Simulation summary

crystal, symmetry, case, theory, remark, result, measured
PbZnSeTe, Cc, fixed CdZnSeTe cell, hybrid DFT (HSE06), -, calculated smallest direct gap 1.494 eV, -
MnRh5Cu2, I4/mmm, "(100) biaxial strain, ε = +0.8%", PET-OMat-S (machine-learned potential), -, "energy relative to the unstrained cell 1.317 meV/atom; mean in-plane stress, positive in tension 1.942 GPa", -
MnCu4S5, I-4, "(001) biaxial strain, ε = +1%", DFT (PBEsol), -, lattice constant a 8.198 Å; lattice constant c 5.066 Å; density 4.579 g/cm³; mean distance to the nearest neighbour 2.175 Å; shortest distance from S to its first shell of neighbours 2.128 Å; longest distance from S to its first shell of neighbours 2.269 Å, -
LaIn2, Cmmm, fixed CeIn2 cell, SevenNet-l3i5 (machine-learned potential), -, bulk modulus 64 GPa, -
Cu2HgGeS4, P1, -, DFT (r2SCAN), -, volume 20.3 Å³ per atom, Cu2HgGeS4 (I-42m): volume = 19.84 Å³/atom (diffraction)
Cs2ScI5, P4/mmm, -, DFT (r2SCAN), -, volume 50.9 Å³ per atom, -
AgGaP2SeS5, P1, -, PET-MAD-S 1.6+D3(BJ) (machine-learned potential), -, volume 20.9 Å³ per atom, -
anti-CdI2-type tantalum hemicarbide, -, "(11-20) biaxial strain, ε = +3%", DFT (PBEsol), -, "density of states within about 0.2 eV of the Fermi level 0.221 states/eV per atom; energy relative to the unstrained cell 38.78 meV/atom; mean in-plane stress, positive in tension 14.88 GPa", -
TiPt2Al, P4/mmm, "(001) biaxial strain, ε = -1%", PET-MAD-S 1.6 (machine-learned potential), without LO-TO splitting, highest zone-center phonon frequency 339 cm⁻¹, -
CuNi2AuIn2, Cmmm, -1.5% uniaxial strain along [001], DFT (PBEsol), -, volume 16.6 Å³ per atom, -
CsCuBr3, I4/mmm, "+2.4% uniaxial strain along [001], other dimensions held", hybrid DFT (HSE06), -, "calculated smallest direct gap 0.766 eV; energy relative to the unstrained cell 1.239 meV/atom; uniaxial stress, positive in tension 0.432 GPa", -
PtCuAl6, P4/mmm, at 6 GPa, PET-OMat-S (machine-learned potential), -, volume 14.4 Å³ per atom, -
C4H4I2ZnN2, Imma, -, HSE06+D3(BJ), -, calculated band gap 2.58 eV, -
IrNi6Au, P4/mmm, -, DFT (r2SCAN), -, net magnetic moment 0.71 μB per atom, -
V2Co3, Cmcm, -, DFT (PBEsol), -, lowest optical phonon at the zone centre (negative if imaginary) 109.1 cm⁻¹, -
LiCdBN2, I-4m2, on the lattice of LiMgBN2, hybrid DFT (HSE06), -, mean distance to the nearest neighbour 1.621 Å; mean distance from the Cd site to its 4 nearest neighbours 2.092 Å, -
Mn2GeSe4, I-42m, "-2.4% strain along the [001] axis, no transverse cell relaxation", DFT (PBEsol), doubtful, hole mass (harmonic mean over directions) 2.248 m_e, -
alpha-tungsten hexachloride, -, "+2.25% shear, axes [1-100] and [11-20]", r²SCAN+D3(BJ), doubtful, mean electron effective mass 1.12 electron masses, -
BaTaP2, R-3m, -, DFT (r2SCAN), -, elastic Debye temperature 326.5 K, -
TiVO3, R3c, -, hybrid DFT (HSE06), -, calculated band gap 1.02 eV, -
NbCo2Al3, P4/mmm, -, DFT (r2SCAN), -, lattice constant a 2.836 Å; lattice constant c 9.680 Å; density 6.220 g/cm³; mean distance to the nearest neighbour 2.508 Å, -
TaMoS2Se2, -, "atomically thin sheet, uniaxial Δa/a_0 = +4% at fixed transverse dimensions, with a the shortest lattice vector", hybrid DFT (HSE06), -, calculated band gap 0.00 eV, -
CH4N2O, P21212, at 1 GPa, HSE06+D3(BJ), doubtful: it relaxed to a cell whose proportions differ from the given one's by over 8%, calculated smallest direct gap 7.201 eV; hole mass (harmonic mean over directions) 3.041 m_e, -
PbHg2ZnTe4, I-4, -, sX-LDA, -, volume 35.5 Å³ per atom, -